{"compound": "HfSSe", "space_group": "P3m1", "method": "LDA", "volume [Å³/atom]": 22}
{"compound": "ordered Mg0.25Cd0.25Zn0.5O", "space_group": "Pm", "system": "[100], [010] shear strain component = +1.5%", "method": "PBEsol", "mean electron mass [m_e]": 0.16}
{"compound": "HfWAlC", "space_group": "P-6m2", "system": "at 2 GPa", "method": "PBE", "density of states within about 0.2 eV of the Fermi level [states/eV per atom]": 0.529}
{"compound": "moly disulfide", "system": "2D sheet, +2% uniaxial strain along the shortest lattice vector", "method": "HSE06", "ionization energy [eV]": 6.3}
{"compound": "WTaS4", "system": "2D sheet, both in-plane lattice constants changed by +4.5%", "method": "PBEsol", "lowest optical phonon at the zone centre (negative if imaginary) [cm⁻¹]": 105.9}
{"compound": "ordered MoS0.75Se0.5Te0.75", "space_group": "Pm", "method": "HSE06@PBE", "calculated smallest direct gap [eV]": 1.351}
{"compound": "MoZrHf2N4", "space_group": "P3m1", "system": "external pressure of 5 GPa", "method": "PBEsol", "volume [Å³/atom]": 11}
{"compound": "zinc-blende gallium bismide", "system": "(110)-plane biaxial strain: -3%, cell clamped out of plane", "method": "PBE", "mean distance to the nearest neighbour [Å]": 2.733, "shortest distance from Bi to its first shell of neighbours [Å]": 2.733, "longest distance from Bi to its first shell of neighbours [Å]": 2.745}
{"compound": "CsCl-type silver monobromide", "method": "vdW-DF-C09", "energy relative to the rocksalt structure [meV/atom]": 70.11}
{"compound": "ordered Hf0.5Zr0.25Ti0.25S2", "space_group": "P2/m", "system": "[010], [001] shear strain component = +1.12%", "method": "PET-OMAD-S+D3(BJ) (machine-learned potential)", "energy relative to the unstrained cell [meV/atom]": 0.165, "shear stress [GPa]": 0.233}
{"compound": "TiMoSSe3", "space_group": "P3m1", "system": "-2% biaxial strain in the (0001) plane", "method": "PBE+D3(BJ)", "volume [Å³/atom]": 19}
{"compound": "orthorhombic platinum monosilicide", "space_group": "Pnma", "method": "LDA", "volume [Å³/atom]": 15, "measured": "volume = 14.95 Å³/atom (diffraction)"}
{"compound": "Sb2SeTe2", "system": "2D sheet", "method": "WC", "mean electron mass [m_e]": 0.10}
{"compound": "ReO3-type tungstia", "system": "[110] axis strained uniaxially by -3%", "method": "PBE", "energy relative to the unstrained cell [meV/atom]": 9.249, "uniaxial stress, positive in tension [GPa]": -7.068}
{"compound": "SrNa4S2F2", "space_group": "P4/mmm", "method": "PBE+D3(BJ)", "mean electron mass [m_e]": 0.49}
{"compound": "CrMg2As2O9", "space_group": "Iba2", "method": "PBE+U", "lattice constant a [Å]": 9.192, "lattice constant b [Å]": 9.202, "lattice constant c [Å]": 9.725}
{"compound": "ordered Cs0.5Rb0.5BiF4", "space_group": "P2/m", "system": "biaxial ε∥ = -0.5%, (010) plane", "method": "PBEsol", "energy relative to the unstrained cell [meV/atom]": 0.229, "mean in-plane stress, positive in tension [GPa]": -0.361}
{"compound": "ordered In0.5Ga0.5As0.5Sb0.5", "space_group": "Pm", "method": "PBEsol", "volume [Å³/atom]": 28}
{"compound": "IrFeCeP2", "space_group": "I-4m2", "method": "PBE", "energy of formation [eV/atom]": -0.9}
{"compound": "MoReSe4", "space_group": "P-6m2", "method": "LAK", "remark": "doubtful: it includes the strain energy of another functional's geometry", "energy of formation [eV/atom]": -0.3}
{"compound": "Al2GaScAs4", "space_group": "I4/mmm", "method": "r2SCAN", "volume [Å³/atom]": 19}
{"compound": "NiMn2Se4", "space_group": "Fd-3m", "system": "+1.5% uniaxial strain along [001]", "method": "SevenNet-0 (machine-learned potential)", "volume [Å³/atom]": 18}
{"compound": "GeS", "system": "sheet, on the lattice of GeSe", "method": "PBEsol", "mean electron mass [m_e]": 0.28}
{"compound": "trititanium aluminide", "space_group": "P63/mmc", "system": "+1% [0001] uniaxial strain, lateral dimensions fixed", "method": "r2SCAN", "calculated band gap [eV]": 0.0, "measured": "unstrained Ti3Al (P63/mmc): band gap = 0 eV (metallic, no gap)"}